LDA gives the cadmium tin selenide CdSnSe2 [P4mm, #99] a D(E) averaged from about 0.2 eV below to about 0.2 eV above E_F of 0.246 states/eV per atom and a Fermi-surface average of v_F of 4.192 10⁵ m/s.

PBE gives the tantalum niobium carbide TaNb3C4 [Pmm2, #25] a lowest optical-branch frequency at the BZ center (negative for an imaginary mode) of 63.37 cm-1.

PBE predicts that rock-salt scandium nitride [Fm-3m, #225] has a Poisson's ratio (Voigt–Reuss–Hill average) of 0.189, a polycrystalline longitudinal elastic wave velocity v_l of 9.842 km/s, a polycrystalline shear wave velocity of 6.095 km/s and a θ_D from elastic constants of 888.2 K. Experiment gives it a Debye temperature of 721 K.

PBEsol predicts that the magnesium lead oxide MgPbO2 [Amm2, #38] (-1% isotropic strain within the (010) plane) has a longest O–neighbour distance in the first coordination sphere of 2.184 angstrom and a lattice strain perpendicular to the (010) planes of 0.219 %.

LDA gives AlGaP2S8 [C2, #5] (remark: doubtful: it includes the strain energy of another functional's geometry) an E_form of -0.67 eV per atom.

PBEsol gives Mg2CdZnTe4 [Pm] (remark: doubtful) a static relative permittivity of 9.9.

MACE-MPA-0 (machine-learned potential) predicts that NaReO4 (sodium perrhenate) [I4_1/amd, #141] (remark: without LO-TO splitting) has an ω_max(Γ) of 971 cm-1.

PBEsol predicts that LiIn [Fd-3m] has a mean atomic volume of 19.4 Å^3/atom. In experiments on it, the volume is 19.53 Å³/atom (diffraction).